With DD-r2SCANH, we obtain for Mg(BF4)F (C2/c, monoclinic) an E_g^dir − E_g (DD-r2SCANH) of 0.04 eV.
Calculations on Li5InSn (R3m) with r2SCAN+rVV10 yield a shear elastic modulus of 25 GPa and a Young's modulus of 58 GPa.
With PBEsol+DMFT at 600 K with no U on the anions, we obtain for spinel CoFe2O4 (Fd-3m) a photon energy at which an insulator's DMFT absorption coefficient reaches 5 μm⁻¹ of 3.5 eV, an absorption coefficient at a wavelength of 633 nm from dynamical mean-field theory of 0.0 per μm, a DMFT reflectance at 633 nm of 10 %, a paramagnetic-phase gap from DMFT optics of 2.9 eV and a solar absorptance α_s of a 200 nm thick film (DMFT) of 2.8 %.
Calculations on InAl2P3 (Cc, monoclinic) with Boltzmann equation in r2SCAN+rVV10 yield a max-to-min anisotropy ratio of the phonon thermal conductivity at 300 K from r²SCAN BTE calculations of 1.21, a smallest eigenvalue of the κ_L tensor at 300 K (r2SCAN-BTE) of 21.52 W/m-K, a mode-averaged phonon linewidth normalized by frequency at 300 K in r2SCAN with van der Waals corrections of 0.5 % and a directionally averaged lattice thermal conductivity κ_L at 300 K from the r2SCAN phonon BTE of 24.27 W/m-K.
With r2SCAN+rVV10, we obtain for Sn5SbTe4 (I4/mmm, tetragonal) a magnetic moment per atom of 0.00 μ_B/atom.
With r2SCAN meta-GGA, we obtain for HfTi5C3 (C2/m) an a* − b* of -1.0.
With r2SCAN+DMFT at 600 K with a fixed double counting, paramagnetic, with an assumed rate for phonons, we obtain for L12 FeNi3 (Pm-3m, cubic) a dc resistivity ρ at T = 600 K (DMFT) of 95 μΩ cm.
With r2SCAN meta-GGA, we obtain for YCu4Al2 (I4/mmm) a ΔE_f of -0.37 eV per atom.
With r2SCAN's bands fitted to HSE06's (with spin-orbit coupling), we obtain for trigonal tellurium an energy gap E_g of the band structure used, at the HSE06+SOC level of 0.37 eV.
Calculations on a (1 0 0) slab of Cu2SiSe2S (Cmc2_1, orthorhombic) with r2SCAN meta-GGA yield a VBM depth below vacuum of 5.11 eV.
With r2SCAN meta-GGA, we obtain for Sc4Ni2C5 (Pmm2) a crystallographic density D_x of 4.57 g/cm3, an energy above the convex hull of competing phases of -8 meV per atom, a cohesive energy per atom of 6.30 eV per atom and a N(E_F) of 0.21 per eV per atom.
With DFT (PBEsol), we obtain for ZrNbN (P4/nmm, tetragonal) a magnetic moment per atom of 0.00 μ_B/atom.
Calculations on Ge(NH2)2F2 (C2/m, monoclinic) with BSE on r2SCAN yield a N K-edge XLD of 7.40 Mb and an E_CBM − E_peak for the first N K-edge XANES peak (BSE) of 1.7 eV.
Calculations on Al3CrO6 (R3) with r2SCAN meta-GGA (remark: without LO-TO splitting) yield a maximum zone-center phonon frequency (no LO-TO splitting) of 741 cm-1.
Calculations on SiPN3 (Cc) with G0W0 with the Bethe-Salpeter equation (from r2SCAN) yield a theoretical optical bandgap at the G0W0/BSE level of 6.10 eV, a lowest G₀W₀-BSE excitation energy at Q = 0 of 6.18 eV and a theoretical E_b of the optical-gap exciton of 0.61 eV.
Calculations on AgMg2AlSe4 (I-42m) with r2SCAN+rVV10 yield a magnetic moment per atom of 0.00 μ_B/atom.
Calculations on RbSnS3 (P-1, triclinic) (start: r²SCAN, carriers: electrons) with G₀W₀@r2SCAN, with spin-orbit coupling where it matters, at 300 K yield an electron DOS effective mass (G0W0) of 0.90 m_e.
With linear response in r2SCAN, we obtain for Y6Ni2Pt (Immm) an electron-phonon coupling parameter λ_el-ph of 0.49.
With r2SCAN+U, we obtain for zinc blende cobalt(II) oxide a largest atomic magnetic moment of 2.44 μB, a μ_0M of 0.00 T and an energy change from FM to the most stable non-FM ordering of -90 meV per magnetic atom. Experimentally, CoO (NaCl type, Fm-3m) has an ordered moment of 3.8 μB (for Co, extrapolated to 0 K).
With r2SCAN meta-GGA, we obtain for the (10-14) surface of ZrTaC2 (R-3m) a work function Φ of 3.44 eV.
With r2SCAN meta-GGA, we obtain for SmCoSi (P4/nmm) a crystallographic density D_x of 7.15 g/cm3, an energy above the convex hull of competing phases of -54 meV per atom and a N(E_F) of 0.35 per eV per atom.
With r2SCANh, we obtain for chalcopyrite ZnSiP2 (I-42d) (remark: without LO-TO splitting) a maximum zone-center phonon frequency (no LO-TO splitting) of 496 cm-1. As measured, it has a highest zone-centre phonon of 494 cm⁻¹ (optical phonon spectroscopy).
Calculations on Ti6VO12 (R-3) with r2SCAN meta-GGA yield a V/N of 10.0 Å³ per atom.
With r2SCAN meta-GGA, we obtain for the (10-11) surface of CaLa2Cu6 (P6/mmm) a work function Φ of 2.91 eV.